DFT results

Formula, Space group, Case, Functional, Volume per atom [A^3/atom], experiment
hcp Cu, P63/mmc, -2% biaxial strain in the (0001) plane, PBE, 11.5, "unstrained Cu (Fm-3m): volume 11.49 Å³/atom (180 K, diffraction)"
trigonal ordered PbGe2.5Si2.5, "P3m1, trigonal", +0.8% biaxial strain in the (0001) plane, MACE-MPA-0 (machine-learned potential), 25.1, -
hexagonal MoSSe, "P-6m2, hexagonal", -0.8% uniaxial strain along [1-100], PBE+D3(BJ), 18.4, -
monoclinic HfSi2O6, "C2/c, monoclinic", -, MACE-MPA-0 (machine-learned potential), 13.0, -
hexagonal tungsten molybdenum carbide WMo6C7, "P-6m2, hexagonal", +1.6% biaxial strain in the (11-20) plane, MACE-MPA-0 (machine-learned potential), 10.5, -
monoclinic ordered Sn0.125Si0.375Ge0.5, "Cm, monoclinic", -, r²SCAN, 23.0, -
ScInN2, P4/mmm, -, PBEsol, 11.9, -
rhombohedral yttrium gallium oxide YGaO3, "R32, rhombohedral", -, PBE, 12.4, -
1T-TiSe2, -, -1.6% biaxial strain in the (0001) plane, LDA, 19.7, unstrained TiSe2 (P-3m1): volume 21.60 Å³/atom (diffraction)
alpha-Ca, -, at 4 GPa, MACE-MPA-0 (machine-learned potential), 35.4, Ca (Fm-3m) at ambient pressure: volume 43.34 Å³/atom (diffraction)
monoclinic ordered W0.25Mo0.75S1.25Se0.75, "Cm, monoclinic", -, PBE+D3(BJ), 18.2, -
tetragonal ordered HgS0.5Se0.5, "P-4m2, tetragonal", -, PBEsol, 27.2, -
trigonal zinc lead tin oxide ZnPb2SnO5, "P3m1, trigonal", -, rev-vdW-DF2, 16.0, -
triclinic ordered InAl0.5Ga0.5S3, "P1, triclinic", -, PBEsol, 23.8, -
orthorhombic magnesium cadmium oxide Mg2CdO3, "Immm, orthorhombic", -3% biaxial strain in the (001) plane, PET-OMat-S+D3(BJ) (machine-learned potential), 10.4, -
NiFe, Pm-3m, -, r2SCAN+rVV10, 11.3, NiFe (P4/mmm): volume 11.49 Å³/atom (diffraction)